Formula, Symmetry, Functional, Remark, E_form [eV atom⁻¹], measured
ScAuAl, P-62m, r²SCAN+SOC, doubtful: it includes the strain energy of another functional's geometry, -0.88, -
Zr4CrAlN2, P-6m2, AM05, doubtful: it includes the strain energy of another functional's geometry, -0.84, -
zinc ferrite, Imma, PBEsol, -, -1.32, "ZnFe2O4 (cubic, Fd-3m): formation enthalpy = -1179.1 kJ/mol (298 K)"
C5H8Se3, C2/c, r²SCAN+D3(BJ), -, -0.01, -
Au3Ag6In2, C2/m, HSE06, -, -0.12, -
C5H4N2O3Se2, P-1, rVV10, -, -0.37, -
HfZrTi2Ni2Ru2, P-4m2, r²SCAN, -, -0.50, -
La12Zn3Al, P4/mmm, LDA, doubtful: it includes the strain energy of another functional's geometry, -0.08, -
Heusler TiCo2Al, Fm-3m, LAK, doubtful, -0.52, "formation enthalpy = -220 kJ/mol, or -0.57 eV/atom (powder, 298 K, high-temperature direct synthesis calorimetry)"
VMnIrRh, Pmmm, RPA@PBEsol, doubtful: it includes the strain energy of another functional's geometry, -0.39, -
SrCaCu2As2, P-3m1, PET-MAD-S 1.6 (machine-learned potential), -, -0.96, -
Fr2PdF6, Fm-3m, r²SCAN, -, -2.33, -